First-principles data

SrSiTeO$_{6}$ (P$\bar{6}$c2), at the lattice parameters of BaSiTeO$_{6}$; r²SCAN; mean distance to the closest neighbouring atom: 1.925 Å; Sr-site bond length averaged over the 6 nearest neighbours: 2.661 Å
ZrTiFe2 (P4/mmm); HSE; theoretical bandgap: 0.00 eV
BeO (P4$_{2}$/mnm), uniaxial strain ε = -1% along [110]; MN15; theoretical direct band gap: 10.78 eV; strain energy per atom: 0.821 meV/atom; axial stress under uniaxial loading (tensile positive): -3.352 GPa; vs lab value: unstrained BeO (wurtzite, P63mc): band gap 10.6 eV
Zr$_{3}$TiN$_{4}$O$_{2}$ (Amm2); r2SCAN+D3(BJ)-ATM; V/N: 16.8 Å3/atom
W$_{4}$Ag (I4/m); GGA-PBEsol (remark: doubtful: the average over energy may be far from the value at the Fermi level itself, and can even change the other way); DOS near E$_{F}$ (about ±0.2 eV): 0.755 states/eV per atom
Ni$_{2}$Ga (I4/mcm), at a pressure of 8 GPa; GGA-PBEsol; lowest Γ-point phonon frequency excluding acoustic modes (imaginary reported as negative): -29.50 1/cm
NaLiMgTe2 (P3m1); vdW-DF2; V/N: 30.2 Å3/atom
Ni$_{2}$Co$_{3}$Pd (P$\bar{6}$m2), under biaxial strain of -1.5% in the (11$\bar{2}$0) plane; optB88-vdW; total magnetic moment per atom: 1.12 Bohr magnetons per atom